Calculated properties

When La2ZnGa3Al4 in P-4m2 is calculated with AM05, the mean atomic volume is 20 A^3/atom.

When SrAlInSnO6 in R3, no. 146 (under biaxial strain of -2% in the (11-20) plane) is calculated with DFT-PBEsol, the softest optical mode frequency at q = 0 (negative if unstable) is 109.5 1/cm, the relative permittivity ε_r (electronic contribution, averaged over directions) is 3.512 and the zero-frequency electronic refractive index (directional average) is 1.874.

We ran r2SCAN+D3(BJ) on ScTeBr in C2/m, no. 12 and found that its reciprocal of the direction-averaged inverse hole effective mass is 0.579 m_0.

When Mn4AlIn3 in I4/mmm is calculated with DFT-r2SCAN, the mean atomic volume is 17 A^3/atom.

When Zr3PtSe8 (zirconium platinum selenide) in P-3m1, no. 164 is calculated with r2SCAN+rVV10, the theoretical E_g is 0.2 eV.

When V2Fe in P-3m1 (at 2.5 GPa) is calculated with DFT-HSE06, the theoretical E_g is 0.0 eV.

When In3GaSe4 (indium gallium selenide) in R3m, no. 160 is calculated with r2SCAN+D3(BJ)-ATM, the mean atomic volume is 28 A^3/atom.

We ran DFT-r2SCAN on NaScPb2O6 (sodium scandium lead oxide) in R3, no. 146 and found that its relative permittivity ε_r (electronic contribution, averaged over directions) is 5.620 and its zero-frequency electronic refractive index (directional average) is 2.371.

When Ga2AlP2As in P-3m1 is calculated with MACE-MPA-0 (machine-learned potential), the mean atomic volume is 17 A^3/atom.

When CsK2ScP2O8 in P-3m1, no. 164 (-2.4% [11-20] uniaxial strain) is calculated with HSEsol, the theoretical E_g is 6.4 eV.

When the Ba-Mg-Ag-Au compound BaMg2AgAu in I4mm, no. 107 is calculated with DFT-HSE06, the mean atomic volume is 26 A^3/atom.

When ZnIn3PSe4 in P1, no. 1 is calculated with PET-MAD-S 1.6 (machine-learned potential), the shear modulus (VRH average) is 21.35 GPa, the E_VRH is 53.22 GPa, the Γ-point frequency of the computational cell's topmost phonon branch is 327.5 1/cm, the Poisson's ratio (Hill) is 0.246, the v_L (polycrystal) is 3.512 km s⁻¹ and the S-wave velocity of the polycrystalline material is 2.038 km s⁻¹.

We ran MACE-MPA-0 (machine-learned potential) on Rb2K3AgO2Te in Pmm2, no. 25 (under biaxial strain of +1% in the (100) plane) and found that its mean atomic volume is 33 A^3/atom.

We ran DFT-r2SCAN on monoclinic ZrO2 in P2_1/c, no. 14 (-1.2% [010] uniaxial strain) and found that its softest optical mode frequency at q = 0 (negative if unstable) is 85.04 1/cm, its average κ_L at 300 K is 10.43 W m-1 K-1 and its κ_l,avg (300 K, no isotope scattering) is 10.54 W m-1 K-1. Measurements on ZrO2 (monoclinic, P21/c) find a thermal conductivity of 7.1 W/(m K) (ceramic, 298 K, undoped).

When Li3NbO4 (lithium niobium oxide) in I-42m, no. 121 is calculated with DFT-r2SCAN, the mean atomic volume is 11 A^3/atom. As measured, Li3NbO4 (C2/m) has a volume of 9.39 Å³/atom (20 K, diffraction).

When Ag3PS4 in Pmn2_1, no. 31 (under biaxial strain of -1% in the (100) plane) is calculated with GW (G0W0 from r2SCAN), the theoretical direct gap E_g,dir is 2.245 eV. Measurements on unstrained Ag3PS4 (Pmn21) find a band gap of 2.43 eV (powder, diffuse reflectance).